PET-OMat-S (machine-learned potential) run on MgLuIn3Al3 (P-4m2) finished: lowest zone-centre optic mode frequency (negative when imaginary) = 63.15 cm-1
PET-OMAD-S+D3(BJ) (machine-learned potential) run on MgTe (magnesium telluride) (Fm-3m), (001) in-plane biaxial strain of +1% finished: cell volume per atom = 25 Å³ per atom [experiment: unstrained MgTe (P63mc): volume = 32.42 Å³/atom (diffraction)]